Computed values

At the DFT (LDA) level, rocksalt CrN (Fm3̄m, cubic) (remark: not the ground state) shows a cell volume per atom of 8 Å³/atom. As measured, CrN (Fm-3m) has a volume of 8.92 Å³/atom (diffraction).
At the DFT-PBEsol level, K2TaSbO6 (P4/mmm) shows a cell volume per atom of 13 Å³/atom.
At the DFT-PBEsol level, In₄Li₅ (P3̄m1, trigonal) shows a cell volume per atom of 19 Å³/atom.
According to vdW-DF-C09, CuSe (Cmcm) (+1.6% biaxial strain in the (001) plane) has a cell volume per atom of 20 Å³/atom. Experimentally, unstrained CuSe (P63/mmc) has a volume of 19.31 Å³/atom (diffraction).
At the DFT-r2SCAN level, Be₃HgS₂Se₂ (Pmm2, orthorhombic) shows a cell volume per atom of 18 Å³/atom.
At the PW91 level, rocksalt ZrAs shows a cell volume per atom of 21 Å³/atom. In the lab, ZrAs (P63/mmc) shows a volume of 20.16 Å³/atom (diffraction).
According to SevenNet-l3i5 (machine-learned potential), TiZrPb₂O₆ (Amm2, orthorhombic) (+2% axial strain in the [100] direction) has a cell volume per atom of 14 Å³/atom.
According to PET-OMat-S (machine-learned potential), NbHf₃O₈ (P4̄m2, tetragonal) (under biaxial strain of -2% in the (001) plane) has a cell volume per atom of 11 Å³/atom.
At the DFT-PBEsol level, MnTiSr₂O₆ (P4/mmm, tetragonal) (+1.2% axial strain in the [110] direction) (remark: not the ground state) shows a cell volume per atom of 11 Å³/atom.
According to PBE+D3(BJ), PbGePAs (R3m, rhombohedral) (under 2 GPa) has a cell volume per atom of 27 Å³/atom.
According to PET-OMat-S (machine-learned potential), Nb₂TiHf₃N₆ (C2/m, monoclinic) (-3% axial strain in the [001] direction) has a cell volume per atom of 11 Å³/atom.
According to SevenNet-0 (machine-learned potential), GaIn₂Cu₃Se₆ (P4̄m2, tetragonal) (under biaxial strain of +1% in the (001) plane) has a cell volume per atom of 25 Å³/atom.
According to SevenNet-l3i5 (machine-learned potential), KNaZn2F6 (Fm-3m) has a cell volume per atom of 14 Å³/atom.
According to SevenNet-0 (machine-learned potential), Pb6Se5Te (P3m1) has a cell volume per atom of 39 Å³/atom.
According to EAM (force field), CoPd2Ni3 (C2) (-1% uniaxial strain along [001]) has a cell volume per atom of 12 Å³/atom.
At the DFT-PBE level, MgS (P6₃mc, hexagonal) shows a cell volume per atom of 23 Å³/atom. In experiments on MgS (Fm-3m), the volume is 17.61 Å³/atom (diffraction).
At the DFT (LDA) level, TaBaO₃ (Pm3̄m, cubic) shows a cell volume per atom of 13 Å³/atom.
At the DFT-r2SCAN level, In2AlN3 (P-3m1) (at 4 GPa) shows a cell volume per atom of 11 Å³/atom.
At the CHGNet 0.3.0 (machine-learned potential) level, BaPbNb2O6 (P4mm) (-1% biaxial strain in the (001) plane) shows a cell volume per atom of 14 Å³/atom.
According to DFT (LDA), MoW₅NbTa (R3m, rhombohedral) has a cell volume per atom of 16 Å³/atom.
According to DFT-PBE, Al₅Ag₂Co (P3̄m1, trigonal) (-0.8% axial strain in the [0001] direction) has a cell volume per atom of 16 Å³/atom.
According to DFT-PBEsol, PbAg₂AsI (P3m1, trigonal) (under biaxial strain of +0.75% in the (0001) plane) has a cell volume per atom of 27 Å³/atom.
At the PET-OMat-S+D3(BJ) (machine-learned potential) level, Mo₃WS₃Se₅ (P3m1, trigonal) shows a cell volume per atom of 19 Å³/atom.
At the DFT-r2SCAN level, Pb2HfZrO6 (Fm-3m) shows a cell volume per atom of 14 Å³/atom.
According to DFT-r2SCAN, In (Im-3m) has a cell volume per atom of 27 Å³/atom. In experiments on In (I4/mmm), the volume is 25.49 Å³/atom (diffraction).
At the MACE-MPA-0 (machine-learned potential) level, D019 AlTi₃ (under biaxial strain of -1.5% in the (0001) plane) shows a cell volume per atom of 16 Å³/atom. In experiments on unstrained AlTi3 (P63/mmc), the volume is 16.72 Å³/atom (300 K, diffraction).
At the MACE-MPA-0 (machine-learned potential) level, Sc₂GeSiO₇ (Cm, monoclinic) shows a cell volume per atom of 12 Å³/atom.
According to PBE+D3(BJ), SiPBr (Ima2, orthorhombic) (+3% axial strain in the [001] direction) has a cell volume per atom of 27 Å³/atom.
According to DFT-PBE, InBAsSb (R3m, rhombohedral) has a cell volume per atom of 24 Å³/atom.
At the DFT-r2SCAN level, BiCuCs₂Br₆ (Fm3̄m, cubic) shows a cell volume per atom of 34 Å³/atom.
According to MACE-MPA-0+D3(BJ) (machine-learned potential), Hg₃Cu₆As₄S₁₂ (R3, rhombohedral) has a cell volume per atom of 20 Å³/atom. In experiments on it, the volume is 20.31 Å³/atom (diffraction).
According to MACE-MPA-0 (machine-learned potential), HgCd₂Mg₂Se₅ (P3m1, trigonal) (under biaxial strain of +3% in the (112̄0) plane) has a cell volume per atom of 30 Å³/atom.